First-principles data

Compound, Space group, System, Method, Volume [Å³ per atom], measured
InZnLuY, "I-4m2, No. 119", -, PBEsol, 23.0, -
PtWS3Te, "P3m1, No. 156", -, r2SCAN+rVV10, 20.6, -
Zn2Cd2Se3Te, "C2, No. 5", -, Stillinger-Weber (force field), 26.6, -
beta-cristobalite SiO2, "I-42d, No. 122", -, HSE06, 15.5, SiO2 (P3221): volume = 12.56 Å³/atom (diffraction)
AuCuHgSnS4, I-4, -, OFR2, 22.4, -
HgCdSTe, "R3m, No. 160", under biaxial strain of -3.6% in the (10-10) plane, r2SCAN, 29.3, -
BaZrWO6, P312, -, MS1, 16.1, -
Ag2CdGeS2Te2, C2, -, TM, 25.6, -
Pb2BiI, R-3m, -, PET-OMAD-S (machine-learned potential), 35.7, -
Sc4S4TeSe, Imm2, -, PBEsol, 29.2, -
AuNa2Cl, "Fm-3m, No. 225", -, HSE06, 23.6, -
Sc2HfN, Immm, -, BEEF-vdW, 18.1, -
Ba2Bi2O5, Ima2, -, HSE06, 19.8, -
Al2ScYN4, "C2/m, No. 12", under biaxial strain of +3% in the (001) plane, PBEsol, 10.9, -
BaS2, "I4/mmm, No. 139", -, PBEsol, 27.3, BaS2 (C2/c): volume = 29.04 Å³/atom (diffraction)
In2ScYN4, "P2/m, No. 10", -, TM, 12.8, -
WSrO4, "P2/c, No. 13", -, r2SCAN, 14.0, -
SnRhCa, "P4/nmm, No. 129", -, HISS, 23.1, -
Ru4Sr2Si3Ge, "Amm2, No. 38", -, r2SCAN-L, 18.7, -
CaLaRh2, P4/mmm, -, r2SCAN, 21.4, -
YHBrI, "P6_3mc, No. 186", [0001] axis strained uniaxially by +2%, LDA, 23.0, -
Ga4Se5S, "Cm, No. 8", -, MACE-MPA-0+D3(BJ) (machine-learned potential), 22.7, -
MoAuLiO4, "I-4, No. 82", -, PBEsol, 15.2, -
AuAg3TeSe, "R3, No. 146", under biaxial strain of -1.6% in the (0001) plane, PBEsol, 22.3, -